DFT results

According to PBEsol, the point defect Zr_Hf in ordered Hf0.5Ti0.5Si2 [F222, #22] (substitution level 1/6) has a density of states within about 0.4 eV of the Fermi energy of 0.339 states/eV per atom.
According to LDA, C7Ge [P-43m, #215] has a calculated max. energy gap near E_F of 2.333 eV and a calculated energy separation between the highest filled and lowest empty states of 2.333 eV.
According to PET-MAD-S 1.6 (machine-learned potential), the neutral point defect V_N in rock salt hafnium mononitride [Fm-3m, #225] (supercell size: 32 atoms, chemical potential limit: N-rich) has a ΔE_f of 3.3 eV.
At the PBEsol level, an ordered Sn0.5Si0.5O2(010) slab [Cmmm, #65] (t_film = 9.7 Å) shows a calculated energy gap of 1.3 eV.
According to PBE, AlAsInP [I212121, #24] has a ρ of 4.148 g cm⁻³, an avg. NN distance r_NN of 2.467 angstrom, an a-axis length of 5.837 angstrom, a cell parameter along the b axis of 5.842 angstrom, a c of 11.63 angstrom and a mean nearest-neighbour (NN) distance of indium for a coordination number of 4 of 2.622 angstrom.
At the PBE level, a chalcopyrite silver aluminum diselenide(110) slab [I-42d, #122] (t_film = 8.5 Å) shows a surface formation energy of 0.3 J m⁻².
At the PBE+D3(BJ) level, the neutral point defect V_S (next to 2 Ta and 1 W) in ReS8Ta2W [Pmm2, #25] (24-atom host supercell) shows a density of states within about 0.4 eV of the Fermi energy of 0.188 states/eV per atom.
According to PBEsol, the point defect N_C in C2HfTa [R-3m, #166] (N doping level: 25%) has a density of states within about 0.4 eV of the Fermi energy of 0.285 states/eV per atom.
At the r2SCAN level, the point defect Pb_Ga in CdGa4O8Zn [F-43m, #216] (substitution level 1/8) (remark: doubtful: it includes the strain energy of another functional's geometry) shows an energy of substitution of 4.1 eV.
According to PET-OMat-S (machine-learned potential), O4WZr [Pc, #7] has a bulk elastic modulus of 212 GPa.
At the PBEsol level, a sheet of Fe2SSe (remark: doubtful) shows a calculated energy gap of 0.0 eV.
At the PBE level, a film, in (110) orientation, of tantalum metal (Ta) (thickness ~9 Å, Ti replacing the outermost Ta atoms) shows a magnetic moment of 0.5 Bohr magnetons per atom.
According to PBE, the neutral point defect V_Ga in 2H-silver gallium oxide (32-atom host supercell) has an average displacement of first-nearest-neighbor atoms away from the defect site of 0.144 angstrom and a maximum atomic displacement in the host lattice of 0.146 angstrom.
At the PBEsol level, the point defect Au_Ag in AgAl2Co [P4/mmm, #123] (ε_biaxial = -3%, strain plane (001) in the ordered-cell basis, doping level 1/8) shows an energy of substitution of -0.5 eV.
According to PBE0@PBE, the (11-20) surface of NaYS2 [R-3m] (4.0 Å film) has a calculated minimum vertical band gap of 4.903 eV.
According to r2SCAN+rVV10, the point defect P_O (1-fold site) in CuO6Pb2Te [I4/m, #87] (substitution level 1/30) has a net magnetic moment of the simulation cell (spin only) of 6 Bohr magnetons and a maximum atom-resolved spin moment of 0.636 Bohr magnetons.
At the AM05 level, Pb8SSe3Te4 [C2/m, #12] (remark: doubtful: it includes the strain energy of another functional's geometry) shows a ΔH_f of -0.4 eV/atom.
According to PBE, a rock salt tantalum monocarbide(001) slab (t_film = 17.9 Å) has an avg. NN distance r_NN of 2.204 angstrom, a vertical distance between the film's topmost and bottommost nuclei of 15.84 angstrom and a minimum interatomic distance of 2.101 angstrom.
When bulk TlI (Cmcm) is measured, the band gap is 2.87 eV (single crystal, 2 K, polarised reflectance). At the rev-vdW-DF2 level, an atomically thin sheet of yellow thallous iodide (2L) shows a calculated energy gap of 2.3 eV.
Measurements on AlN (F-43m) find a band gap of 5.4 eV (zincblende, 0 K). According to rev-vdW-DF2, zinc blende aluminum nitride has a calculated energy gap of 3.4 eV.
At the LDA level, the point defect Sn_Ga in 2H-gallium(III) arsenide (substitution level 1/24) (remark: doubtful) shows an energy of substitution of 1.2 eV.
At the PBEsol level, the neutral point defect Bi_i in bismuth oxysulfide (Bi2O2S) [P-3m1, #164] (30-atom supercell, referenced to the pure elements) shows a ΔE_f of 4.2 eV.
According to PET-OMAD-S+D3(BJ) (machine-learned potential), AlAsGa4P2Sb2 [Cm, #8] has a bulk elastic modulus of 68 GPa.
According to r2SCAN+D3(BJ), InAlN2 [P3m1] has a cell volume per atom of 13 A^3/atom.